## trigonal Sc3RuCoGa4 (No. 143), neutral scandium monovacancy, supercell of 27 atoms
r2SCAN+rVV10 results
DOS near E_F (about ±0.4 eV): 0.566 states/eV per atom

## monoclinic Cr3FeCo8 (No. 8)
HSE06 results
remark: doubtful: the cells may be in different spin or electronic states, so their differences needn't come from the stated change
DOS near E_F (about ±0.4 eV): 0.687 states/eV per atom

## orthorhombic Ga4AlPSb4 (No. 44), neutral antisite antimony on the gallium sublattice (site 4 of 4), supercell of 30 atoms
r²SCAN results
average displacement of first-nearest-neighbor atoms away from the defect site: 0.230 Å
max. displacement of host atoms: 0.395 Å

## cubic Hf4Zr4MoW3Ir4 (No. 215)
HSE06 results
volume per atom: 17.7 A^3/atom

## Eu2ZnCu3Ga4 (Cm)
PET-OMat-S (machine-learned potential) results
enthalpy of formation: -0.37 eV per atom

## tetragonal Sc3RhGa2 (No. 123)
HSE06 results
DOS near E_F (about ±0.2 eV): 0.318 states/eV per atom

## tetragonal Ba4CaF10 (No. 87)
HSE06 results
theoretical direct band gap: 8.761 eV

## orthorhombic SrAl2Se4 (No. 66), mercury-on-aluminum substitution, 1 of 16 replaced
r2SCAN+D3(BJ)-ATM+SOC results
remark: doubtful: it includes the strain energy of another functional's geometry
substitutional energy: 3.50 eV

## monoclinic dithallium tritelluride (No. 12), bromine-on-tellurium substitution (4-fold site), 1 of 18 replaced
HSE06 results
theoretical largest E_g near the Fermi energy: 0.324 eV
theoretical E_LUMO − E_HOMO: 0.000 eV
expt.: undoped Tl2Te3 (C2/c): band gap 0.7 eV (single crystal, conductivity and Hall effect)

## tetragonal Sc2HfIn3(101) slab (No. 123), slab thickness = 6.1 Å
r2SCAN+D3(BJ)-ATM results
surface energy γ: 1.56 J/m²

## orthorhombic Cd2GeAs4 (No. 62), lead-on-cadmium substitution, 1 of 8 replaced
mBEEF results
remark: doubtful: it includes the strain energy of another functional's geometry
substitutional energy: 0.89 eV

## W2S3Te (Cm), sheet, 1 layer
rVV10 results
enthalpy of formation: -0.55 eV per atom